First-principles data

formula  space group  system  method  remark  result  lab value
Ge2C3  R3m  under 4 GPa pressure  GFN1-xTB (tight binding)  -  density of states within about 0.2 eV of the Fermi energy 0.178 states/eV per atom  -
Na3SbAs2Cl2  Fmm2  under 3 GPa pressure  GGA-PBEsol  doubtful  density of states within about 0.2 eV of the Fermi energy 0.358 states/eV per atom  -
Ti4W2CN  P-3m1  -  GGA-PBE  -  density of states within about 0.2 eV of the Fermi energy 0.887 states/eV per atom  -
cupric oxide (CuO)  P4_2/mmc  -  r2SCAN meta-GGA  -  density of states within about 0.2 eV of the Fermi energy 0.533 states/eV per atom; mean Fermi velocity ⟨vF⟩ 3.103 10⁵ m/s  -
TaW  R-3m  -  GGA-PBEsol  -  density of states within about 0.2 eV of the Fermi energy 1.118 states/eV per atom; mean Fermi velocity ⟨vF⟩ 4.977 10⁵ m/s  -
rock-salt SnP  Fm-3m  -4.5% uniaxial strain along [001], other dimensions held  GGA-PBEsol  -  density of states within about 0.2 eV of the Fermi energy 0.321 states/eV per atom; uniaxial stress (tension positive) -11.24 GPa  -
Pt2PdNiSi4  Pm  under 4 GPa pressure  GGA-PBE  -  density of states within about 0.2 eV of the Fermi energy 0.274 states/eV per atom  -
Ce2RuAlO6  P4/mmm  at 2.5 GPa  GGA-PBEsol  -  density of states within about 0.2 eV of the Fermi energy 1.320 states/eV per atom; spin polarization near the Fermi level 81.87 %; largest local magnetic moment (spin contribution) 0.795 μB  -
TaCoW2  F-43m  -  GGA-PBEsol  not the ground state  density of states within about 0.2 eV of the Fermi energy 0.800 states/eV per atom; mean Fermi velocity ⟨vF⟩ 2.822 10⁵ m/s; spin polarization near the Fermi level 4.34 %; G_VRH 96.48 GPa; aggregate Young's modulus Y (VRH) 257.8 GPa; stiffness matrix element C11 360.8 GPa  -
RuRhCo8  P3m1  -2% uniaxial strain along [11-20]  GGA-PBE  -  density of states within about 0.2 eV of the Fermi energy 1.030 states/eV per atom; spin polarization near the Fermi level -36.78 %; largest local magnetic moment (spin contribution) 1.732 μB; total energy per atom referenced to zero strain 4.885 meV/atom; uniaxial stress (tension positive) -6.639 GPa  -
ZrTi2Hf2N5  R3m  -  AM05  -  density of states within about 0.2 eV of the Fermi energy 0.347 states/eV per atom  -
rock-salt silicon carbide  Fm-3m  -  revTPSS  -  density of states within about 0.2 eV of the Fermi energy 0.142 states/eV per atom  -
CoNi2Si6  P-3m1  [0001] axis strained uniaxially by +1.2%  GGA-PBEsol  -  density of states within about 0.2 eV of the Fermi energy 0.184 states/eV per atom; uniaxial stress (tension positive) 3.229 GPa  -
NiCuZn2  Pmmm  +1.2% biaxial strain in the (010) plane  GGA-PBEsol  -  density of states within about 0.2 eV of the Fermi energy 0.411 states/eV per atom; mean Fermi velocity ⟨vF⟩ 6.624 10⁵ m/s  -
AuCu3-type ScIn3  -  -1% isotropic strain within the (111) plane  r2SCAN meta-GGA  doubtful  density of states within about 0.2 eV of the Fermi energy 0.478 states/eV per atom; mean Fermi velocity ⟨vF⟩ 6.035 10⁵ m/s  -
HfTiN2  P4/mmm  -1.6% uniaxial strain along [110]  GGA-PBE  -  density of states within about 0.2 eV of the Fermi energy 0.405 states/eV per atom; mean Fermi velocity ⟨vF⟩ 7.406 10⁵ m/s; total energy per atom referenced to zero strain 5.003 meV/atom; uniaxial stress (tension positive) -9.596 GPa  -
HfTiGe2Si2  F222  -1.6% isotropic strain within the (010) plane  GGA-PBE  -  density of states within about 0.2 eV of the Fermi energy 0.341 states/eV per atom; total energy per atom referenced to zero strain 10.36 meV/atom; mean in-plane stress (negative in compression) -6.402 GPa  -
zirconium (Zr)  Fm-3m  -  GGA-PBEsol  -  density of states within about 0.2 eV of the Fermi energy 1.429 states/eV per atom; mean Fermi velocity ⟨vF⟩ 5.063 10⁵ m/s; G_VRH 33.51 GPa; aggregate Young's modulus Y (VRH) 90.05 GPa; relative energy E_rel (reference: P6/mmm structure) 41.81 meV/atom; Poisson's ratio (Hill) 0.344  Zr (P63/mmc): shear modulus = 37.5 GPa (298 K, ultrasonic sound velocities), Young's modulus = 90 GPa; Zr (α (hcp), P63/mmc): Poisson's ratio = 0.35 (298 K)
WSnS2Se2  -  2D sheet  GGA-PBEsol  -  density of states within about 0.2 eV of the Fermi energy 0.258 states/eV per atom  -
niobium nitride (NbN)  Fm-3m  -  r2SCAN meta-GGA  doubtful  density of states within about 0.2 eV of the Fermi energy 0.432 states/eV per atom  -
Na2MoCl3Br3  R3m  -  AM05  -  density of states within about 0.2 eV of the Fermi energy 0.602 states/eV per atom; spin polarization near the Fermi level 100 %; largest local magnetic moment (spin contribution) 1.710 μB  -
Sr2HfNbO6  P4/mmm  [110] axis strained uniaxially by +1.5%  DFT-LDA  -  density of states within about 0.2 eV of the Fermi energy 0.244 states/eV per atom; total energy per atom referenced to zero strain 2.986 meV/atom; uniaxial stress (tension positive) 4.985 GPa  -
TiS2  P-3m1  -  PBE+D3(BJ)  -  density of states within about 0.2 eV of the Fermi energy 0.180 states/eV per atom; mean Fermi velocity ⟨vF⟩ 3.354 10⁵ m/s; G_VRH 35.86 GPa; aggregate Young's modulus Y (VRH) 85.53 GPa; relative energy E_rel (reference: Fd-3m structure) -19.55 meV/atom; Poisson's ratio (Hill) 0.193  -
Mn3SnC  Pm-3m  -  WC  -  density of states within about 0.2 eV of the Fermi energy 0.733 states/eV per atom; spin polarization near the Fermi level -39.32 %; largest local magnetic moment (spin contribution) 0.987 μB  ordered moment = 2.4 μB (cubic antiperovskite, powder, for Mn, neutron diffraction)